DFT results

| crystal | space group | system | method | remark | ionization energy [eV] | expt. |
|---|---|---|---|---|---|---|
| AlInO₃(112̄0) slab | R3c, no. 161 | t_film = 10.4 Å | HSE06@PBE | - | 7.9 | - |
| La4N2Se3 | Pnnm | (100) surface, 10.8 Å film | DFT-PBE | - | 4.3 | - |
| anatase TiO2 | I41/amd | (110) surface, 4.0 Å film | hybrid DFT (HSE06) | - | 7.0 | TiO2 (anatase, I41/amd): ionisation energy = 7.3 eV (valence band maximum relative to vacuum) |
| anhydrite (calcium sulphate) | - | (001)-oriented surface, t_film = 10.5 Å | hybrid DFT (HSE06) | - | 8.3 | - |
| SnGeS2Se2 | Pm | sheet, 1 layer | SCAN | doubtful | 6.5 | - |
| orthorhombic GeS | Pnma | sheet, 1 layer | HSE06@PBE | - | 5.4 | GeS (orthorhombic layered, Pnma): ionisation energy = 5.74 eV (XPS) |
| galena (lead(II) sulfide) | - | (001)-oriented surface, t_film = 6.0 Å | WC | - | 4.5 | PbS (Fm-3m): ionisation energy = 5 eV (photoemission threshold) |
| boron nitride (BN) | P6̄m2, no. 187 | nanosheet, 5-layer | DFT (LDA) | - | 6.1 | - |